DFT results

We ran HSE06@PBE on Mo2S3Se [P2/m, no. 10] and found that its calculated direct band gap is 1.749 eV.

When the (10-11) facet of Li6O6Te [R-3, no. 148] (5.0-Å-thick slab) is calculated with HSE06@PBE, the calculated direct band gap is 4.300 eV.

When the (010) surface of In2GaSb3 [Imm2] (13.5 Å film) is calculated with PBEsol, the calculated direct band gap is 0.376 eV.

Experiment gives PdSSe (alloy, Pbca) a band gap of 0.65 eV. When PdSSe [Pca21, no. 29] is calculated with r2SCANh, the calculated direct band gap is 1.919 eV.

When NaBiS2 (alloy, Fm-3m) is measured, the band gap is 1.4 eV (nanostructure, optical absorption). When NaBiS2 [Fdd2] is calculated with LDA (remark: doubtful), the calculated direct band gap is 0.812 eV.

We ran HSE06 on the (11-20) facet of AlAs3Ga4P2 [R3m, no. 160] (7.9-Å-thick slab) and found that its calculated direct band gap is 2.254 eV.

We ran PBE on the (11-20) facet of OTe2Y2 [P-6m2, no. 187] (8.0-Å-thick slab) and found that its calculated direct band gap is 0.982 eV.

When orthorhombic FTl [Pbcm, no. 57] is calculated with LDA, the calculated direct band gap is 2.772 eV.

Experimentally, bulk O2Zr (monoclinic, P21/c) has a smallest direct gap of 5.3 eV (electron energy loss spectroscopy). We ran LDA on the (100) facet of polar orthorhombic O2Zr (5.3-Å-thick slab) and found that its calculated direct band gap is 3.663 eV.

When the (010) facet of Ga2Te3 [Cc, no. 9] (12.9-Å-thick slab) is calculated with HSE06@PBE, the calculated direct band gap is 1.620 eV.

We ran HSE06 on the (100) facet of AlAs3GaIn [Imm2, no. 44] (8.3-Å-thick slab) and found that its calculated direct band gap is 1.757 eV.

As measured, bulk BiIO (P4/nmm) has a smallest direct gap of 1.94 eV (298 K, optical absorption). We ran revPBE+D3(BJ) on a sheet of matlockite-type BiIO (3L) and found that its calculated direct band gap is 1.913 eV.

When the (010) surface of Al6P4SbAs [Cm] (17.9 Å film) is calculated with HSE06@PBE, the calculated direct band gap is 1.740 eV.

When the (010) surface of CaPbF4 [P21/m] (7.5 Å film) is calculated with PBE, the calculated direct band gap is 4.784 eV.

We ran r2SCAN on the (11-20) facet of Ge2Sn [P3m1, no. 156] (film thickness: 8.5 Å, termination: H) and found that its calculated direct band gap is 1.141 eV.

We ran HSE06@PBE on the (110) facet of HfPtSi [F-43m, no. 216] (10.8-Å-thick slab) (remark: doubtful: the step to a band edge, which was taken from another method's bands, may not hold here) and found that its calculated direct band gap is 0.547 eV.

When the (010) facet of GeSiSn [Cm, no. 8] (film thickness: 6.3 Å, termination: H) is calculated with PBE0, the calculated direct band gap is 2.861 eV.

In experiments on bulk PbS0.5Se0.5 (alloy, Fm-3m), the band gap is 0.33 eV (300 K). We ran PBEsol on the (100) surface of Pb2SSe [P4/nmm] (4.3 Å film) and found that its calculated direct band gap is 1.743 eV.

We ran HSE06@PBE on the (100) surface of SiGe [Pmma] (7.9 Å film, hydrogen-capped) and found that its calculated direct band gap is 1.891 eV.

As measured, HfO2 (phase not stated) has a smallest direct gap of 5.9 eV. We ran HSE06@PBE on HfO2 [Pca21] and found that its calculated direct band gap is 6.521 eV.

When bulk AsP (alloy, Cmce) is measured, the band gap is 0.23 eV (FTIR absorption). We ran PBE+D3(BJ) on the (11-20) surface of AsP [R3m] (12.7 Å film) (remark: doubtful: the gap is so narrow that the bands may be crossed or inverted) and found that its calculated direct band gap is 0.325 eV.

We ran PBE0@PBE on Bi2S3Sb2Te3 [Cm, no. 8] and found that its calculated direct band gap is 1.334 eV.

When a sheet of GaIn3Se2Te2 [Cm, no. 8] (2L) is calculated with HSE06, the calculated direct band gap is 1.567 eV.

When Pt2S7SeSn2 [Cm, no. 8] is calculated with GLLB-SC, the calculated direct band gap is 2.050 eV.